Simulation summary

1. Ge₇C (C2/m, #12), neutral carbon vacancy (V_C), 32-atom supercell, C-rich conditions: DFT-LDA (remark: doubtful: it includes the strain energy of another functional's geometry) ΔEf -0.8 eV
2. HfZrAs₂ (P6̄m2, #187), antimony-for-arsenic substitution (Sb_As) (next to 6 Zr), 1 out of 16: GGA-PBE substitution energy E_sub 0.9 eV
3. Hg₂Cd₂Se₂TeS (Cmm2, #35): Stillinger-Weber (force field) mixing energy relative to HgCdSeTe and HgCdSeS in the Pmm2 structure 8.331 meV/atom
4. rhombohedral SbI₃ (R3̄, #148): SevenNet-0+D3(BJ) (machine-learned potential) average volume per atom 41 Å³/atom [expt.: volume 42.20 Å³/atom (diffraction)]
5. SiGe₃N₄O₂ (P1, #1): GGA-PBEsol ΔHf -0.9 eV per atom
6. LiZn3SbO6 (R-3c), Pt substituting for Li, 1 in 4: GGA-PBE (remark: doubtful: it includes the strain energy of another functional's geometry) substitution energy E_sub 6.1 eV
7. Ca4Te3Se (Pm-3m), Sb substituting for Se, 1 in 4: GGA-PBEsol length of lattice vector a 6.229 angstrom, ⟨dNN⟩ (dopant site, 6-fold coordination) 3.222 angstrom, relative change in volume per atom 1.110 %
8. ZnSe, gallium-for-zinc substitution (Ga_Zn), 1 out of 16: GGA-PBEsol largest local spin magnetic moment μ_spin 0.208 μB